DFT results

When triclinic manganese hexafluorotitanate (space group P$\bar{1}$) is calculated with GW (G0W0@r2SCAN), the calculated energy gap is 4.7 eV.

We ran DFT-HSE06 on LiNbRhIn (space group F-43m) and found that its calculated energy gap is 1.1 eV.

We ran rSCAN on tetragonal PtNi$_2$Ti (space group P4/mmm) (-3% isotropic strain within the (001) plane) and found that its calculated energy gap is 0.0 eV.

When trigonal AlFeCu$_2$O$_4$ (space group P$\bar{3}$m1) is calculated with DFT (LDA), the calculated energy gap is 0.0 eV.

When tetragonal NiTa$_2$ (space group I4/mmm) (constrained to the Ta$_2$Pt lattice) is calculated with vdW-DF-C09, the near-Fermi-level density of states (DOS, window half-width ≈ 0.2 eV) is 1.040 states/eV per atom and the average v$_F$ is 3.656 10⁵ m/s.

We ran HISS on NaIrS2 (space group P-3m1) and found that its elastic Debye temperature θ$_D$ is 339.2 K.

We ran DFT-PBEsol on triclinic tungsten trioxide (space group P$\bar{1}$) (remark: doubtful) and found that its reciprocal of the direction-averaged inverse hole effective mass is 2.050 m₀.

We ran DFT-r2SCAN on wilkmanite (trinickel tetraselenide) (space group C2/m) and found that its calculated energy gap is 0.0 eV. Measurements on it find a band gap of 0 eV (metallic, no gap).